Simulation summary

[WC] Hf2Ge in No. 140, uniaxially strained by -3% along [110] (remark: doubtful): density of states within about 0.2 eV of the Fermi energy = 0.413 states/eV per atom
[PBEsol] MoAg in Pm-3m: formation enthalpy = 0.92 eV atom⁻¹
[mBEEF] Cu2Te in Cmcm: density of states within about 0.2 eV of the Fermi energy = 0.409 states/eV per atom
[PBEsol] MnRu2PtNi4 in P4/mmm, on the lattice of MnCo2PtNi4: density of states within about 0.2 eV of the Fermi energy = 1.387 states/eV per atom, near-EF spin polarization = 14.13 %, Hill shear modulus = 142.7 GPa, Young's modulus E in the Hill approximation = 374.2 GPa, stiffness matrix element C11 = 470.7 GPa, stiffness matrix element C12 = 298.7 GPa
[r2SCAN] Pd8Te in I4/mmm, +0.75% uniaxial strain along [110]: strain averaged over the two transverse directions = -0.357 %
[r2SCAN+SOC] Ba2OsP2 in No. 139: density of states within about 0.2 eV of the Fermi energy = 0.451 states/eV per atom, highest spin magnetic moment among all atomic sites = 0.418 μB, maximum on-site orbital magnetic moment (absolute value) = 0.217 μB
[B3PW91] MgSnP2O8 in No. 12, under biaxial strain of +1% in the (010) plane, other dimensions fixed: calculated minimum direct energy gap = 5.177 eV
[PBEsol] Zn3Hg4STe6 in R3m: calculated electronic band gap = 0.00 eV
[TASK] tetragonal Ruddlesden–Popper Ca3Mn2O7 (remark: not the ground state): calculated electronic band gap = 0.00 eV; vs observed: Ca3Mn2O7 (Cmc21): band gap 1.29 eV (polycrystal, 295 K, diffuse reflectance)
[PBEsol] Cd3BeSeTe3 in No. 156 (remark: without LO-TO splitting): maximum zone-center phonon frequency (no LO-TO splitting) = 455 1/cm
[PBEsol+SOC] Ta2CrFe in P42/mmc (remark: doubtful: it includes the strain energy of another functional's geometry): configurational energy (Fm-3m ordering taken as zero) = 14.54 meV per atom
[optB88-vdW] InGaMgO4 in No. 160, (0001) biaxial strain, ε = -1.6% (remark: doubtful): hole effective mass (harmonic mean over directions) = 2.765 mₑ